DFT results

[HSEsol] monoclinic Ca₂YSe₃ (C2/m): calculated band gap = 0.00 eV
[HSE] hexagonal Ag₄Pt₂GaGe (P6̄m2): calculated band gap = 0.00 eV
[DD-RSH-CAM+SOC] tetragonal MgCdZn₂O₄ (P4̄2m): calculated band gap = 3.78 eV
[LAK] orthorhombic BeHgZnSe₃ (Imm2): calculated band gap = 1.48 eV
[LDA] hexagonal AgAuAl₂O₄ (P6̄m2), ε_[0001] = +3%, uniaxial: calculated band gap = 0.27 eV
[rSCAN] trigonal SrAg₂Se₂ (P3̄m1): calculated band gap = 0.96 eV
[HSE] chalcopyrite AgAlSe₂, at 0.5 GPa: calculated band gap = 2.34 eV [expt.: AgAlSe2 (I-42d) at ambient pressure: band gap = 2.55 eV]
[r²SCAN] cubic Rh₄Sn₃Pb₅ (P4̄3m), [110] axis strained by +2.4%, remaining dimensions unchanged: calculated band gap = 0.00 eV
[GW (G0W0 from PBE)] monoclinic AlInSiS (Cc): calculated band gap = 1.83 eV
[HISS+SOC] monoclinic K₂Li₄LaAcAs₄ (C2/m): calculated band gap = 1.60 eV
[RS-DDH] monoclinic Li₅HBr₃F (Cm): calculated band gap = 6.74 eV
[B3PW91] Y2C3N6 (C2/m): calculated band gap = 3.96 eV
[HSE] tetragonal CdSiN₂ (I4̄2d): calculated band gap = 3.06 eV
[GGA-PBEsol] trigonal Ga₂AlN₃ (P3m1), at 10 GPa: calculated band gap = 2.62 eV [expt.: Ga2AlN3 (alloy, P63mc): band gap = 4.09 eV (film, photoluminescence peak)]
[GAM] tetragonal RuIrGa₂ (P4/mmm): calculated band gap = 0.00 eV
[HSE] tetragonal VPd (P4/nmm): calculated band gap = 0.00 eV
[HSE] rhombohedral RbLi₂YCl₆ (R3̄): calculated band gap = 6.75 eV
[HSE] ZnInAlS4 (I-4), +3% biaxial strain in the (100) plane, other dimensions held: calculated band gap = 3.03 eV
[HSE] L12 TaCo3 (Pm-3m), +0.75% biaxial strain in the (001) plane: calculated band gap = 0.00 eV
[HSEsol] CaPtSe6 (P-1), on the lattice of BaPtSe6: calculated band gap = 1.06 eV
[GGA-PBEsol] cubic FeTaF₆ (Fm3̄m): calculated band gap = 0.00 eV
[rVV10] orthorhombic AuAlSe₂ (Pccm): calculated band gap = 1.20 eV
[mBJ] tetragonal Rb₂MgSiTe₄ (I4̄2m): calculated band gap = 2.08 eV
[GGA-PBEsol] orthorhombic BaSrCuAs₂ (Cmc2₁), +1.5% shear deformation between [001] and [010]: calculated band gap = 0.00 eV
[BEEF-vdW] BeC2 (P42/mnm): calculated band gap = 1.99 eV
[LDA+SOC] tetragonal CuAl (P4/mmm): calculated band gap = 0.00 eV [expt.: CuAl (body-centered orthorhombic): band gap = 0 eV (metallic, no gap)]
[GGA-PBEsol] tetragonal Hf₄RhCu (P4/mmm): calculated band gap = 0.00 eV
[GW (G0W0 from PBE)] tetragonal InY₂AlN₄ (I4̄): calculated band gap = 2.64 eV
[HSE] La2CoNiSe6 (R-3): calculated band gap = 0.00 eV
[DSH+SOC] Ca3Ga3Si2TaO14 (P321): calculated band gap = 7.71 eV
[r²SCAN] tetragonal Ti₃Zn₂Ga (P4/mmm), -1.5% equibiaxial strain in (001): calculated band gap = 0.00 eV
[LDA] orthorhombic Al₂B₃As₃Sb₂ (Imm2): calculated band gap = 0.00 eV